DFT results

Task: estimate the DFT-r2SCAN result for orthorhombic Pd6In3Hf2Ga (Cmmm, #65) (remark: without LO-TO splitting).
Answer: maximum zone-center phonon frequency (no LO-TO splitting) 174 cm-1

Task: estimate the PBE0 result for tetragonal MgSc2ZrN4 (I-42m, #121) (remark: without LO-TO splitting).
Answer: maximum zone-center phonon frequency (no LO-TO splitting) 709 cm-1

Q: What does rVV10 give for PbAt2 (P63mc) (remark: doubtful: the cell may not be fully relaxed; without LO-TO splitting)?
A: The maximum zone-center phonon frequency (no LO-TO splitting) is 106 cm-1.

Task: estimate the DFT-r2SCAN result for tetragonal ScGe2TaO8 (I-4, #82) (remark: without LO-TO splitting).
Answer: maximum zone-center phonon frequency (no LO-TO splitting) 818 cm-1

Task: estimate the MACE-MPA-0 (machine-learned potential) result for Ir2In2B (Immm) (remark: without LO-TO splitting).
Answer: maximum zone-center phonon frequency (no LO-TO splitting) 522 cm-1

In experiments on CdS (F-43m), the highest zone-centre phonon is 246 cm⁻¹ (film, 4.1 nm, 100 K, in situ resonant Raman).
Task: estimate the DFT-r2SCAN result for wurtzite CdS (P63mc) (+2% uniaxial strain along [11-20]) (remark: without LO-TO splitting).
Answer: maximum zone-center phonon frequency (no LO-TO splitting) 295 cm-1

Q: What does DFT-PBEsol give for B3 beryllium sulphide (under biaxial strain of -1% in the (110) plane) (remark: without LO-TO splitting)?
A: The maximum zone-center phonon frequency (no LO-TO splitting) is 592 cm-1.

Q: What does HISS give for tetragonal La3Ni2Au (P4/mmm, #123) (remark: without LO-TO splitting)?
A: The maximum zone-center phonon frequency (no LO-TO splitting) is 115 cm-1.

Task: estimate the DFT-r2SCAN result for monoclinic Mg2PbSnTe4 (P2/m, #10) (remark: without LO-TO splitting).
Answer: maximum zone-center phonon frequency (no LO-TO splitting) 193 cm-1

Q: What does DFT-r2SCAN give for orthorhombic Al3SbSe2 (Immm, #71) (at a pressure of 0.5 GPa) (remark: without LO-TO splitting)?
A: The maximum zone-center phonon frequency (no LO-TO splitting) is 283 cm-1.

Q: What does DFT-r2SCAN give for cubic Rb2MgCdF6 (Fm-3m, #225) ((001) biaxial strain, ε∥ = +2.25%, ε⊥ = 0) (remark: without LO-TO splitting)?
A: The maximum zone-center phonon frequency (no LO-TO splitting) is 465 cm-1.

Task: estimate the PBEsol+D3(BJ) result for orthorhombic CdMg3Te4 (Pmm2, #25) (remark: without LO-TO splitting).
Answer: maximum zone-center phonon frequency (no LO-TO splitting) 284 cm-1

Q: What does SevenNet-0 (machine-learned potential) give for monoclinic Si2SnGe (Cc, #9) (uniaxial [001] strain of +2%, laterally clamped) (remark: without LO-TO splitting)?
A: The maximum zone-center phonon frequency (no LO-TO splitting) is 417 cm-1.

Q: What does DFT-r2SCAN give for monoclinic Na2CaCl4 (C2/m, #12) (remark: without LO-TO splitting)?
A: The maximum zone-center phonon frequency (no LO-TO splitting) is 267 cm-1.

Task: estimate the DFT-PBEsol result for hexagonal Hf4ZnGaC2 (P-6m2, #187) (remark: without LO-TO splitting).
Answer: maximum zone-center phonon frequency (no LO-TO splitting) 600 cm-1

Q: What does DFT-r2SCAN give for tetragonal Nb3Pd2 (I4/mmm, #139) (under biaxial strain of +3% in the (001) plane) (remark: without LO-TO splitting)?
A: The maximum zone-center phonon frequency (no LO-TO splitting) is 230 cm-1.